Sr2GeS4 [P21/m], Lu substituting for Sr (site 2 of 2), 1 in 8 by DFT-HSE06 -> calculated widest gap near the Fermi level 1.364 eV, calculated gap between filled and empty levels 0.891 eV, net spin moment of the cell 1 μB, largest spin moment on one atom 0.181 μB
trigonal Hg3MgTe6Zn2 [P3m1], neutral mercury self-interstitial (Hg_{i}), cell size N_atoms = 36 by HSE03 -> calculated widest gap near the Fermi level 0.412 eV, calculated gap between filled and empty levels 0.412 eV
Al6PAs3Sb2 [P3m1] by DFT-HSE06 -> calculated widest gap near the Fermi level 1.161 eV, calculated gap between filled and empty levels 1.161 eV
cubic BaZrO3 [Pm-3m], P substituting for O, 8.33% P by DFT-HSE06 -> calculated widest gap near the Fermi level 2.142 eV, calculated gap between filled and empty levels 0.635 eV, net spin moment of the cell 1 μB, largest spin moment on one atom 0.333 μB; vs measured: undoped BaZrO3 (cubic perovskite, Pm-3m): band gap 5.3 eV
orthorhombic beryllium silicon nitride [Pna21] by DD-r2SCANH -> calculated widest gap near the Fermi level 7.557 eV, calculated gap between filled and empty levels 7.557 eV
silicon ditelluride, silicon-site aluminum (Al_{Si}) in a sheet, site fraction 1/8 by DFT-HSE06 -> calculated widest gap near the Fermi level 1.890 eV, calculated gap between filled and empty levels 0.000 eV
In2GaP3 [Pmm2], Sb substituting for P (site 4 of 4), 1 in 12 by vdW-DF-C09 -> calculated widest gap near the Fermi level 0.376 eV, calculated gap between filled and empty levels 0.376 eV
monoclinic CdCu2GeS3Te [Cm] by DD-RSH-CAM -> calculated widest gap near the Fermi level 1.445 eV, calculated gap between filled and empty levels 1.445 eV
Sr2PdTeO6 [C2/m] by SCAN0 -> calculated widest gap near the Fermi level 4.465 eV, calculated gap between filled and empty levels 4.465 eV
monoclinic S2Sb [C2/m], antimony-site bismuth (Bi_{Sb}) (site 2 of 2), site fraction 1/12 by HSE06+D3(BJ) -> calculated widest gap near the Fermi level 1.537 eV, calculated gap between filled and empty levels 1.537 eV
triclinic As3Ga5InSb3 [P1], gallium-site mercury (Hg_{Ga}) (site 4 of 5), site fraction 1/20 by DFT-HSE06 -> calculated widest gap near the Fermi level 0.420 eV, calculated gap between filled and empty levels 0.000 eV
InGa2B2As5 [R3m], Al substituting for B (site 2 of 2), 1 in 8 by HISS -> calculated widest gap near the Fermi level 0.424 eV, calculated gap between filled and empty levels 0.424 eV
rhombohedral AlNaO6Pb2 [R3] by PBEsol+D3(BJ) -> calculated widest gap near the Fermi level 0.685 eV, calculated gap between filled and empty levels 0.685 eV
orthorhombic CdCu2S4Si [Pmn21], cadmium-site antimony (Sb_{Cd}), site fraction 1/4 by PBEsol+D3 (remark: doubtful) -> calculated widest gap near the Fermi level 0.495 eV; vs measured: undoped CdCu2S4Si (Pmn21): optical gap 2.52 eV (at an unstated temperature, by diffuse reflectance spectroscopy)
rhombohedral Hf3Se8Ti [R-3m], neutral selenium self-interstitial (Se_{i}), cell size N_atoms = 24 by HSE06+D3(BJ) (remark: doubtful: the cell, or its vacuum, may be too small for this result) -> calculated widest gap near the Fermi level 0.630 eV, calculated gap between filled and empty levels 0.630 eV
Sr2CuF6 [Cmce], Li substituting for Cu, 1 in 4 by DFT-PBEsol -> calculated widest gap near the Fermi level 3.952 eV, calculated gap between filled and empty levels 0.000 eV